With PET-OMat-S (machine-learned potential), we obtain for monoclinic Mg5YAg6 [No. 10] an atomic volume of 19.7 A^3/atom.

Calculations on Mg7ScRh2Ag6 [I4mm] with PET-MAD-S 1.6 (machine-learned potential) yield a B0 of 78 GPa.

With DFT-r2SCAN, we obtain for the (11-20) face of hexagonal LaSeF [No. 194] (6.3 Å slab) a calculated direct gap Eg,dir of 2.272 eV. In the lab, bulk LaSeF (P63/mmc) shows a band gap of 2.81 eV (powder, diffuse reflectance).

With DFT-PBEsol, we obtain for rhombohedral BaRhCu2 [No. 160] an enthalpy of formation of -0.06 eV per atom.

With rMS-RPBEl, we obtain for the (110) face of tetragonal Sr2MgZn [No. 123] (8.2 Å slab) (remark: doubtful) an average DOS within approximately ±0.2 eV of the Fermi level of 0.980 states/eV per atom.

Calculations on the (101) face of tetragonal Zr4CuAs [No. 124] (6.2 Å slab) with DFT-r2SCAN yield an average DOS within approximately ±0.2 eV of the Fermi level of 1.149 states/eV per atom.

With DFT-HSE06, we obtain for the (110) surface of WMn2Ga [P4/mmm] (8.4 Å film) a net magnetic moment μ of 1.37 μ_B/atom.

Calculations on a two-dimensional structure of monoclinic Hf2Pt2S3Se5 [No. 8] (1-layer slab) with optB88-vdW (remark: doubtful) yield an ionisation energy of 5.64 eV.

With HSE12s, we obtain for orthorhombic Sc3Ge4 [No. 63] an average DOS within approximately ±0.4 eV of the Fermi level of 0.277 states/eV per atom.

Calculations on a neutral Cd antisite on the Sb site in tetragonal RaCdSbF [No. 129] (simulation box of 32 atoms) with DFT-r2SCAN yield an average displacement of first-nearest-neighbor atoms away from the defect site of -0.068 Å and a maximum host-atom displacement Δr_max of 0.076 Å.

With DFT-PBEsol, we obtain for the (100) face of tetragonal YFeSi [No. 129] (12.0 Å slab) an E_surf of 1.91 J/m^2.

With DFT-r2SCAN, we obtain for In substituting for Sn in Tl2Sn2S3 [C2/c] (1 in 8) a lattice constant a of 14.51 Å, a unit-cell parameter b of 8.093 Å, a length of lattice vector c of 7.110 Å, a ⟨dNN⟩ (dopant site, 4-fold coordination) of 2.673 Å and a lattice volume change on a per-atom basis of -0.028 %.

Calculations on orthorhombic Zr3Co4Ge4 [No. 71] with DFT-r2SCAN yield a ρ of 8.173 g/cm³, an average nearest-neighbor distance of 2.483 Å, a lattice constant a of 3.829 Å, a unit-cell parameter b of 6.586 Å, a length of lattice vector c of 12.89 Å and an average bond length from Zr to its 6 closest atoms of 2.786 Å.

Calculations on the (101) face of tetragonal AgCuGa4 [No. 123] (3.4 Å slab) with EV93 (remark: doubtful) yield an average DOS within approximately ±0.2 eV of the Fermi level of 0.453 states/eV per atom.

With MVS, we obtain for monoclinic Ba2Cd2P2BrCl [No. 6] a calculated VBM–CBM gap of 2.09 eV.

Calculations on a neutral vacancy on the Sr sublattice in orthorhombic SrAg2Al5 [No. 71] (32-atom cell, μi = μi(pure element)) with DFT-PBEsol yield an E_f of 3.02 eV.